First-principles data

crystal & symmetry & theory & remark & result & expt. \\
\hline
triclinic Ca2Cr5O10 & P-1 & r2SCAN+U & - & volume 11.9 A^3/atom & - \\
tetragonal CaIn2SnSb4 & I-4 & DFT-r2SCAN & - & volume 37.6 A^3/atom & - \\
rhombohedral BaHgO2 & R-3m & HSEsol & - & magnetic moment 0.00 μB per atom & - \\
tetragonal CaSO4 (calcium sulfate) & I4_1/amd & an optimally tuned hybrid & - & calculated band-gap energy 10.39 eV & - \\
tetragonal KMnAs & P4/nmm & r2SCAN+rVV10 & - & volume 24.2 A^3/atom & - \\
Lu12Ni4PdSn & Immm & DFT-r2SCAN & - & density ρ 10.39 g/cm^3; cohesive energy Ec 4.79 eV per atom; N(EF) 0.712 per eV per atom & - \\
hexagonal TlNi2Se3 & P-6m2 & DFT-r2SCAN & - & ΔEf -0.34 eV per atom & - \\
rhombohedral SrTiF6 (strontium hexafluorotitanate) & R-3 & r2SCAN+rVV10 & - & ΔEf -3.94 eV per atom & - \\
Lu3SnN & Pm-3m & DFT-PBE & - & volume 20.4 A^3/atom & - \\
Mn5Si3-type Zr5Si3 & P63/mcm & DFT-r2SCAN & - & ΔEf -0.87 eV per atom & formation enthalpy = -137.6 kcal/mol (298 K) \\
MgHfN2 & I41/amd & DFT-r2SCAN & - & magnetic moment 0.00 μB per atom & - \\
La2Co2As & R-3m & DFT-PBE & - & density ρ 6.71 g/cm^3; energy above the convex hull of competing phases 91 meV/atom; cohesive energy Ec 4.88 eV per atom; N(EF) 0.56 per eV per atom & - \\
rhombohedral Bi3GaO6 & R3 & r2SCAN+rVV10 & - & magnetic moment 0.00 μB per atom & - \\
monoclinic TiV2O7 & C2/m & DFT-r2SCAN & - & ΔEf -2.73 eV per atom & - \\
rhombohedral La8Te3I8 & R-3m & DFT-r2SCAN & - & density ρ 5.30 g/cm^3; energy above the convex hull of competing phases 49 meV/atom; cohesive energy Ec 4.14 eV per atom; N(EF) 0.44 per eV per atom & - \\
triclinic Li4AuCl5 & P-1 & r2SCANh & - & calculated smallest direct band-gap energy Eg,dir 3.74 eV; bandgap calculated with spin–orbit coupling (SOC) 3.52 eV; density ρ 3.52 g/cm^3; energy above the convex hull of competing phases 31 meV/atom & - \\
monoclinic EuTiO3Cl & C2/m & DFT-r2SCAN & the magnetic order is undecided & magnetic moment 1.00 μB per atom & - \\
trigonal LiScZn2Si2 & P-3m1 & PBE, from the elastic constants & - & compressional wave speed in the polycrystal 5.82 km/s; transverse elastic wave velocity vt of the polycrystalline material 3.45 km/s; elastic Debye temperature 447 K & - \\
α-potassium ditelluride & - & r2SCAN+rVV10 & - & density ρ 3.31 g/cm^3; energy above the convex hull of competing phases 22 meV/atom; cohesive energy Ec 2.71 eV per atom & - \\
monoclinic B2O3 (boron oxide) & Cc & DFT-r2SCAN & - & volume 11.7 A^3/atom & B2O3 (P3121): volume = 9.05 Å³/atom (diffraction) \\
trigonal Cu2Al3 & P-3m1 & DFT-r2SCAN & - & magnetic moment 0.00 μB per atom & - \\
tetragonal Ag2MnCl4 & P-42m & PBEsol+DMFT at 600 K, paramagnetic & - & largest instantaneous local magnetic moment along one axis from DMFT 4.86 Bohr magnetons; largest persistent on-site moment along one axis in the paramagnetic DMFT solution 4.8 Bohr magnetons; Eg (DMFT, paramagnetic) 2.8 eV & - \\
monoclinic Ag5Pb2O6 & C2/m & DFT-r2SCAN & - & volume 15.7 A^3/atom & Ag5Pb2O6 (P-31m): volume = 15.03 Å³/atom (diffraction) \\
EuO(OH) & R-3m & DFT-r2SCAN & the magnetic order is undecided & maximum magnetic moment on an individual atom 5.93 Bohr magnetons; μ_0M_s 1.32 T; energetic preference for ferromagnetism over the lowest-lying alternative ordering 0.1 meV per magnetic atom & - \\